First-principles data

double perovskite tricalcium tungstate
functional: HSEsol
ΔHf: -2.9 eV/atom
measured: formation enthalpy -2933 kJ/mol (298 K)

orthorhombic holmium orthoferrite
functional: RPBE
ΔHf: -2.3 eV/atom
measured: formation enthalpy -1389 kJ/mol (compiled experimental thermochemistry)

Cr2AlC MAX phase in P63/mmc
functional: RPBE
compression modulus: 164 GPa
measured: bulk modulus 166 GPa (compression in a diamond-anvil cell)

GdN in Fm-3m
functional: rev-vdW-DF2
V/N: 15 Å³/atom
measured: volume 15.62 Å³/atom (diffraction)

hexagonal chromium monohydride in P63/mmc
functional: LAK
spin magnetic moment of Cr: 2.67 Bohr magnetons

CsSbSe2 in P21/c, on the r2SCAN+rVV10 structure
functional: PBE0
calculated bandgap: 2.5 eV

BST50 in Fm-3m
functional: HSE06+D3
calculated lowest direct bandgap: 3.37 eV
measured: BaSrTi2O6 (alloy, Pm-3m): smallest direct gap 3.96 eV (film, optical transmittance)

ammonium chloride phase III
functional: HSE06+D3
calculated lowest direct bandgap: 6.61 eV

rocksalt lanthanum phosphide in Fm-3m
functional: vdW-DF3-opt2
unit-cell parameter a: 6.013 Å
measured: a = 6.01 Å (rock-salt)

rhombohedral perovskite cesium germanium bromide, on the r2SCAN+rVV10 structure
functional: r2SCAN with spin-orbit coupling
calculated lowest direct bandgap: 1.17 eV

pseudobrookite-type magnesium dititanate, on the r2SCAN structure
functional: AFQMC
remark: in a supercell of 16 atoms, carried to the infinite crystal by the RPA
V/N: 11 Å³/atom
measured: volume 11.37 Å³/atom (diffraction)

CuAl2-type dimanganese boride
functional: PBE
unit-cell parameter a: 5.067 Å
lattice parameter c: 4.150 Å
measured: a = 5.149, c = 4.209 Å (tetragonal)

beta-uranium trioxide in P21
functional: revPBE+D3
calculated bandgap: 1.4 eV
measured: band gap 2.17 eV (experimental value quoted from Idriss)

barium zinc tungstate in Fm-3m
functional: HSE06
unit-cell parameter a: 8.120 Å
measured: a = 8.116 Å

Heusler Pd2HfIn
functional: AM05
magnetization M: 0.0 μB per atom

VMoO5 in P4/n
functional: PBE+D3
remark: D3 may have made this false
unit-cell parameter a: 6.596 Å
lattice parameter c: 4.385 Å
measured: a = 6.608 Å